Computed values

[LDA] PtNi₆Ge [P-6m2], neutral hydrogen interstitial, 24-atom cell: density of states within about 0.4 eV of the Fermi level = 1.471 states/eV per atom, spin polarisation near the Fermi level = -3.43 %, largest spin moment on one atom = 0.074 μB
[GGA-PBEsol] W₃MoGe₂Si₆ [C2/m], aluminum replacing germanium, 16.7% Al: density of states within about 0.4 eV of the Fermi level = 0.187 states/eV per atom
[HSE] (110) LiAlSe₂ surface [I-42d], 4.1 Å film: calculated band gap = 4.1 eV; vs experimental value: bulk LiAlSe2 (Pna21): band gap = 3.6 eV (powder, optical band gap)
[HISS+SOC] BiAsSe₃, two-dimensional structure (remark: doubtful): electron affinity = 5.1 eV
[r2SCAN+D3(BJ)-ATM] Ca₃HfZr₂N₆ [C2/m], arsenic replacing nitrogen (next to 3 Ca, 2 Hf and 1 Zr), 1 in 18: substitution energy = 3.6 eV
[LDA] (110) SnSi₃C₂Ge₂ surface [Fmm2], 12.3 Å film: calculated band gap = 0.3 eV
[r²SCAN] orthorhombic CaGe₂O₅, iron replacing germanium (6-fold site), 1 in 8 (remark: doubtful): net spin moment of the cell = 4 μB, largest spin moment on one atom = 3.359 μB
[LDA] Li2CaI4 [C2/m], (110) surface, 4.3 Å film (remark: doubtful: it includes the strain energy of another functional's geometry): surface energy = 0.2 J/m2
[GGA-PBEsol] theta-CuGa₂: density of states within about 0.2 eV of the Fermi level = 0.249 states/eV per atom, mean Fermi velocity = 11.33 10⁵ m/s
[r²SCAN] (010) CdHg₄SSe₄ surface [Imm2], 8.6 Å film: surface energy = 0.2 J/m2
[Hartree-Fock] TiSnS₄ [P3m1], neutral missing tin atom (site 2 of 2), 36-atom cell (remark: doubtful: the moment doesn't fit the electron count, so bands are partly filled on this k-mesh): net spin moment of the cell = 1.5 μB, largest spin moment on one atom = 0.484 μB
[rMS-RPBEl] (110) YTaO₄ surface [I4₁md], 12.2 Å film: electron affinity = 3.0 eV
[HSE] NiAsO4 [I41md], (100) surface, 9.3 Å film (remark: doubtful: it includes the strain energy of another functional's geometry): surface energy = 0.6 J/m2
[r²SCAN] Cu₂Bi₂HfO₄S₂ [Fmmm]: volume = 14 Å³/atom
[HISS] (001) SrTcO₃ surface [C2/m], 12.3 Å film: work function = 3.8 eV
[r²SCAN] TaWC₂, thin (11-20)-oriented layer, about 7 Å thick, with Mo for the outermost Ta: work function = 4.5 eV
[HSE] (100) Sr₂Ti₂Bi₂OF₂ surface [I4/mmm], 8.1 Å film (remark: doubtful: this k-mesh is coarse for a metal): work function = 2.3 eV
[GGA-PBEsol] Cd₃Zn₃STe₅ [P1], neutral zinc-on-cadmium antisite defect (site 1 of 3), 24-atom cell: calculated widest gap near the Fermi level = 0.576 eV, calculated gap between filled and empty levels = 0.576 eV
[r2SCAN+D3(BJ)-ATM] zinc-blende BeS [F-43m], ruthenium replacing beryllium, 1 in 27: net spin moment of the cell = 2 μB, largest spin moment on one atom = 1.168 μB
[WC] (100) WRh₂Cu surface [I4/mmm], 3.9 Å film: work function = 4.9 eV
[GGA-PBEsol] Ca₅NbN₄F₂ [Amm2], neutral calcium interstitial, 36-atom cell, from the pure elements: formation energy = 1.9 eV
[vdW-DF-cx] Zn6SeTe5 [Pmm2], Cd substituting for Zn (site 1 of 4), 1 in 12 (remark: doubtful: it includes the strain energy of another functional's geometry): substitution energy = 0.0 eV
[HSE12s] (001) V₄W₅ surface [C2/m], 19.5 Å film: density of states within about 0.2 eV of the Fermi level = 0.610 states/eV per atom
[SCAN+rVV10] (10-10) CaPd₂Sn surface [P6₃/mmc], 11.8 Å film (remark: doubtful: it includes the strain energy of another functional's geometry): surface energy = 1.4 J/m2